Calculated properties

With r2SCAN meta-GGA, we obtain for PtSe2 (space group R-3m, #166) a high-frequency dielectric constant ε∞ (r2SCAN) of 14.42.
With r2SCAN meta-GGA, we obtain for LaTaN3 (space group P21/c, #14) a high-frequency dielectric constant ε∞ (r2SCAN) of 10.16.
Calculations on AgInW2O8 (space group P2/c, #13) with r2SCAN meta-GGA yield a high-frequency dielectric constant ε∞ (r2SCAN) of 4.98.
With r2SCAN meta-GGA, we obtain for NaH2As3O9 (space group P-1, #2) a high-frequency dielectric constant ε∞ (r2SCAN) of 2.90.
Calculations on defect spinel Zn2Ti3O8 with r2SCAN meta-GGA yield a high-frequency dielectric constant ε∞ (r2SCAN) of 4.94.
Calculations on BeP2 (space group C2/c, #15) with r2SCAN meta-GGA yield a high-frequency dielectric constant ε∞ (r2SCAN) of 9.05.
With r2SCAN meta-GGA, we obtain for Cu3PS4 (space group Pmn21, #31) a high-frequency dielectric constant ε∞ (r2SCAN) of 8.65.
Calculations on MgAl2SiN4 (space group I-42m, #121) with r2SCAN meta-GGA yield a high-frequency dielectric constant ε∞ (r2SCAN) of 4.22.
Calculations on Ba3(PSe4)(PO4) (space group P-1, #2) with r2SCAN meta-GGA yield a high-frequency dielectric constant ε∞ (r2SCAN) of 4.50.
Calculations on β-Tl2TeO3 with r2SCAN meta-GGA yield a high-frequency dielectric constant ε∞ (r2SCAN) of 5.45.
Calculations on MgSn2O5 (space group Cmcm, #63) with r2SCAN meta-GGA yield a high-frequency dielectric constant ε∞ (r2SCAN) of 3.49.
With r2SCAN meta-GGA, we obtain for Sr3ZnNb2O9 (space group P-3m1, #164) a high-frequency dielectric constant ε∞ (r2SCAN) of 4.47.
Calculations on Ba2HfS4 (space group I4/mmm, #139) with r2SCAN meta-GGA yield a high-frequency dielectric constant ε∞ (r2SCAN) of 6.15.
Calculations on SrTiN2 (space group P4/nmm, #129) with r2SCAN meta-GGA yield a high-frequency dielectric constant ε∞ (r2SCAN) of 7.26.
With r2SCAN meta-GGA, we obtain for SrCaSi (space group Pnma, #62) a high-frequency dielectric constant ε∞ (r2SCAN) of 12.16.
With r2SCAN meta-GGA, we obtain for sulvanite-type Cu3TaSe4 (space group P-43m) a high-frequency dielectric constant ε∞ (r2SCAN) of 6.57.
With r2SCAN meta-GGA, we obtain for CsY2CuS4 (space group Cmcm, #63) a high-frequency dielectric constant ε∞ (r2SCAN) of 5.87.
Calculations on Ag3Sn2Ge3P6 (space group I-43m, #217) with r2SCAN meta-GGA yield a high-frequency dielectric constant ε∞ (r2SCAN) of 20.71.
With r2SCAN meta-GGA, we obtain for RbTaWO6 (space group Imma, #74) a high-frequency dielectric constant ε∞ (r2SCAN) of 4.68.
In the lab, BaCu2SnS4 (trigonal P31) shows an electronic permittivity of 4.8 (film, spectroscopic ellipsometry). Calculations on BaCu2SnS4 (space group P3121, #152) with r2SCAN meta-GGA yield a high-frequency dielectric constant ε∞ (r2SCAN) of 7.29.
With r2SCAN meta-GGA, we obtain for BeSiP2 (space group I-42d) a high-frequency dielectric constant ε∞ (r2SCAN) of 8.67.
Calculations on HfGeSe3 (space group Pnma) with r2SCAN meta-GGA yield a high-frequency dielectric constant ε∞ (r2SCAN) of 8.40.
With r2SCAN meta-GGA, we obtain for Ca3SbBO3 (space group P63/mmc, #194) a high-frequency dielectric constant ε∞ (r2SCAN) of 4.99.
With r2SCAN meta-GGA, we obtain for CuHg2AlSe4 (space group I-4, #82) a high-frequency dielectric constant ε∞ (r2SCAN) of 11.64.
With r2SCAN meta-GGA, we obtain for InNbO4 (space group P2/c) a high-frequency dielectric constant ε∞ (r2SCAN) of 4.84.
Calculations on Ba2GeO4 (space group Pna21, #33) with r2SCAN meta-GGA yield a high-frequency dielectric constant ε∞ (r2SCAN) of 3.45.
With r2SCAN meta-GGA, we obtain for CdGa2SnAs4 (space group I-42m, #121) a high-frequency dielectric constant ε∞ (r2SCAN) of 13.61.
With r2SCAN meta-GGA, we obtain for Nd2Hf2O7 pyrochlore a high-frequency dielectric constant ε∞ (r2SCAN) of 4.28.
With r2SCAN meta-GGA, we obtain for α-AgSbS2 (space group C2/c) a high-frequency dielectric constant ε∞ (r2SCAN) of 9.25.
With r2SCAN meta-GGA, we obtain for Ho2Ti2O7 pyrochlore a high-frequency dielectric constant ε∞ (r2SCAN) of 5.41.
With r2SCAN meta-GGA, we obtain for LiAgAl2Se4 (space group I-4, #82) a high-frequency dielectric constant ε∞ (r2SCAN) of 5.29.
Calculations on LiSi3P3 (space group Pbam) with r2SCAN meta-GGA yield a high-frequency dielectric constant ε∞ (r2SCAN) of 9.19.